First-principles data

Within DFT (PBE), a sheet of AsSbSeTe2 is found to have an electron affinity χ of 4.28 eV.
GeSi3O8 (Cmmm) (biaxial ε_∥ = +2.4%, (001) plane) was studied in DFT (PBE), where its CBM effective mass equals 0.39 m_0.
Cs2SnBr3I3 (Fmm2) (+3% shear strain between [001] and [010]) was studied in MS2, where its CBM effective mass equals 0.29 m_0.
TaVO5 (P2_1/m) (biaxial ε_∥ = +1.2%, (001) plane) was studied in PBE+D3(BJ), where its calculated direct gap E_g,dir equals 2.060 eV.
Within DFT-LDA, Ga2AlP3 (P3m1) is found to have a calculated bandgap energy of 1.44 eV.
In the lab, Bi2Te3 (R-3m) shows a formation enthalpy of -0.1642 eV/atom (powder, 298 K, EMF of concentration cells). Within DFT-LDA, Bi2Te3 (bismuth telluride) (R-3m) is found to have a ΔH_f of -0.22 eV per atom.
GeTeO4 (Cmmm) was studied in HSE06@PBE, where its calculated direct gap E_g,dir equals 2.560 eV.
cubic double perovskite Ba2CaMoO6 (biaxial ε_∥ = -3%, (001) plane) was studied in DFT (PBE), where its CBM effective mass equals 0.88 m_0.
Zn2SeTe (R-3m) was studied in MS2, where its mean density of states in a window of roughly ±0.2 eV centred on E_F equals 0.279 states/eV per atom and its mean Fermi velocity ⟨v_F⟩ equals 6.677 10⁵ m/s.
Within DFT (PBEsol), Y2ScInN4 (P2/m) (biaxial ε_∥ = -1%, (010) plane) is found to have an a of 5.687 Å, a unit cell dimension b of 3.364 Å, a unit-cell edge length c of 5.760 Å, a D_calc of 6.330 g/cm3, a mean nearest-neighbour distance of 2.317 Å and a shortest center-to-vertex distance in the In coordination polyhedron of 2.340 Å.
Within HSE06 hybrid DFT, Sc8InGaAl2N12 (P-1) (-4.5% biaxial strain in the (001) plane, other dimensions held) is found to have a calculated direct gap E_g,dir of 1.678 eV.
Experiment gives unstrained MoB2 (P6/mmm) a volume of 8.14 Å³/atom (diffraction). MoB2 (P63/mmc) (+1.5% uniaxial strain along [1-100]) was studied in r2SCAN meta-GGA, where its mean atomic volume equals 9.2 Å3/atom.
Within r2SCAN meta-GGA, HfZrTi2Si4 (Pm) (remark: doubtful: it includes the strain energy of another functional's geometry) is found to have a ΔH_f of -0.83 eV per atom.
CrPtTe4 (P2/m) (at 8 GPa) was studied in r2SCAN meta-GGA, where its net magnetization equals 0.47 Bohr magnetons per atom.
Within DFT (PBE), MnP-type platinum silicide (+1.6% [001] uniaxial strain, lateral dimensions fixed) is found to have a mean density of states in a window of roughly ±0.2 eV centred on E_F of 0.243 states/eV per atom, a strain energy per atom of 3.271 meV atom⁻¹ and a uniaxial normal stress (compression negative) of 4.160 GPa.
Sr4Co6SeO16 (Fmm2) was studied in r2SCAN meta-GGA, where its net magnetization equals 0.00 Bohr magnetons per atom.